First-principles data

## indium niobium sulfide InNbS₃ in P2₁/m, +1% biaxial strain in the (100) plane
r2SCAN+D3(BJ) results
lattice constant a: 7.704 Å
lattice constant b: 3.386 Å
lattice constant c: 8.187 Å
density: 5.086 g/cm³
mean distance to the nearest neighbour: 2.621 Å
shortest distance from Nb to its first shell of neighbours: 2.534 Å

## C20H10N2 in P-1, at 3 GPa
r2SCAN+D3(BJ) results
remark: without LO-TO splitting
highest zone-center phonon frequency: 3256 cm⁻¹

## intermetallic Fe₃Ir in P6₃/mmc, +3% biaxial strain in the (0001) plane
DFT (PBEsol) results
volume: 11.4 Å³ per atom

## L12 Pt₃Sn in Pm3̄m, -1% uniaxial strain along [111]
r2SCAN meta-GGA results
volume: 16.3 Å³ per atom
experimental value: unstrained Pt3Sn (Pm-3m): volume = 16.00 Å³/atom (diffraction)